Computed values

When AgAl5BaNi in C2/m (+0.75% uniaxial strain along [010]) is calculated with PET-MAD-S 1.6 (machine-learned potential), the atomic volume is 19.6 Å^3/atom.

We ran r2SCAN+rVV10+SOC on C4H12F4O2Te2Pb2 in P-1 (at 4.5 GPa) and found that its direction-averaged hole mass m_h (harmonic mean) is 1.676 m0.

We ran optB88-vdW on MoPt2 in Immm (-2% biaxial strain in the (010) plane) and found that its N(E) within ~0.2 eV of E_F is 0.621 states/eV per atom and its mean Fermi speed is 5.410 10⁵ m/s.

Experiment gives Ga0.5In0.5Sb (alloy, F-43m) a band gap of 0.43 eV. When GaInSb2 in P-4m2 is calculated with PBEsol, the computed energy band gap is 0.00 eV.

When Co2Cr in Cm (at 12 GPa) is calculated with PBEsol, the atomic volume is 9.9 Å^3/atom.

In experiments on unstrained MoGe2 (Pnma), the volume is 15.65 Å³/atom (diffraction). When tetragonal molybdenum digermanide (-1.5% uniaxial strain along [100]) is calculated with r²SCAN, the atomic volume is 14.9 Å^3/atom.

Experimentally, BaCrF6 (R-3m) has a volume of 13.83 Å³/atom (diffraction). We ran PBEsol on BaCrF6 in R-3m (spins alternating (10-11) planes) and found that its atomic volume is 13.6 Å^3/atom.

When AlMoNiTa in F-43m (+0.75% uniaxial strain along [001]) is calculated with SOGGA, the computed energy band gap is 0.00 eV.